First-principles data

* rhombohedral ordered Hg0.5Zn0.5Se0.5Te0.5 (R3m, no. 160): PBE0 calculated smallest direct gap 0.768 eV
* GaAl4As5 (R3m), -1.2% uniaxial strain along [0001]: mBJ calculated smallest direct gap 1.990 eV
* monoclinic In2GaYN4 (Pm, no. 6): HSE06@PBE calculated smallest direct gap 1.650 eV
* chalcopyrite ZnGeP2: DFT-PBE calculated smallest direct gap 1.167 eV; vs experiment: smallest direct gap 2.34 eV (chalcopyrite, 298 K, at Gamma)
* Ge9Si (R3m), +1.2% biaxial strain in the (0001) plane: GFN1-xTB (tight binding) (remark: doubtful: the gap is so narrow that the bands may be crossed or inverted) calculated smallest direct gap 0.082 eV
* Ge3Si (P-4m2): HSE06@PBE calculated smallest direct gap 1.108 eV
* monoclinic YGa2AlN4 (Pm, no. 6): PBE0@PBE calculated smallest direct gap 4.077 eV
* hexagonal LiIO3 (P63, no. 173): r2SCAN+D3(BJ) calculated smallest direct gap 3.897 eV
* cubic BaTiO3: PBEsol+U calculated smallest direct gap 2.216 eV; vs experiment: band gap 3.41 eV (thermal gap from high-temperature equilibrium conductivity (above 600 C), conductivity minimum vs PO2)
* trigonal ordered AlP0.5As0.5 (P3m1, no. 156), on the lattice of Ga2PAs: DFT-PBEsol calculated smallest direct gap 1.942 eV
* GaAlAs2 (P3m1): HSE06@PBE calculated smallest direct gap 1.569 eV
* Ge3Si7 (R3m), +0.8% biaxial strain in the (010) plane: DFT-PBEsol calculated smallest direct gap 0.846 eV
* ordered InSe0.5S0.5, sheet: revPBE calculated smallest direct gap 1.664 eV
* Cd2ZnSe3 (P3m1), -0.75% biaxial strain in the (11-20) plane: HSE06@PBE calculated smallest direct gap 1.526 eV; vs experiment: unstrained Cd2ZnSe3 (alloy, P63mc): band gap 1.99 eV (295 K, photoluminescence)
* α-Ga2O3 (R-3c), +2% biaxial strain in the (0001) plane: DFT-PBEsol calculated smallest direct gap 2.496 eV; vs experiment: unstrained Ga2O3 (α (corundum), R-3c): smallest direct gap 5.3 eV
* orthorhombic ordered YTa0.5Nb0.5O4 (Immm, no. 71): DFT-PBE calculated smallest direct gap 2.381 eV